Calculated properties

PET-OMat-S+D3(BJ) (machine-learned potential) gives WS2 in P-6m2 a volume of 18 Å^3/atom. Experimentally, WS2 (R3m) has a volume of 17.74 Å³/atom (diffraction).

rev-vdW-DF2 gives Bi3SbS3Te3 in Pm a m_e* of 0.22 m_e.

PBEsol gives Rb2LiCrH6 in P-3m1 a C44 of 4.36 GPa, a max. atomic spin moment m_s of 2.852 Bohr magnetons, an E_MAE (easy axis > 0) of -0.007 meV/atom, a volumetric magnetocrystalline anisotropy K_mc (positive for easy axis, negative for easy plane) of -0.079 MJ/m³, an atomic orbital magnetic moment (most magnetic element) of -0.017 Bohr magnetons and a ν_H of 0.256.

r²SCAN gives HfFeBC in P4/nmm (+4.5% biaxial strain in the (001) plane) (remark: not the ground state) an average DOS within approximately ±0.2 eV of the Fermi level of 0.431 states/eV per atom, a spin polarisation near the Fermi level of -21.46 % and a max. atomic spin moment m_s of 2.000 Bohr magnetons.

PET-OMat-S (machine-learned potential) gives CsMnCl3 in Pm-3m a formation energy per atom of -1.7 eV atom⁻¹. Measurements on CsMnCl3 (CsMnCl3-I, rhombohedral, R-3m) find a formation enthalpy of -228.8 kcal/mol (298 K, solution calorimetry).

HSE06 gives Ba3OS2 in P-3m1 (P-3m1 order with 33% unlike pairs) a volume of 28 Å^3/atom.

LAK gives HfNbSi2C4 in P3m1 a reflectance R at λ = 589 nm of 25.47 %, a real refractive index (589 nm) of 2.660, an optical constant k at λ = 589 nm of 0.938, a real refractive index (193 nm) of 2.817 and an optical constant k at λ = 193 nm of 1.782.

MS-B86bl predicts that IrCo2CuAl4 in R-3m (remark: doubtful: it includes the strain energy of another functional's geometry) has a formation energy per atom of -0.6 eV atom⁻¹.

PBEsol predicts that Nb8Mo6FeNi in Fmmm (at 9 GPa) has a volume of 15 Å^3/atom.

PBEsol predicts that RhPd in I41/amd (+2% uniaxial strain along [001]) has a calculated bandgap of 0.0 eV.

rVV10 predicts that FeV2TeSe5 in Cm has a formation energy per atom of -0.4 eV atom⁻¹.

PBEsol predicts that ordered In0.75Ga0.25P in Amm2 has a m_e* of 0.06 m_e.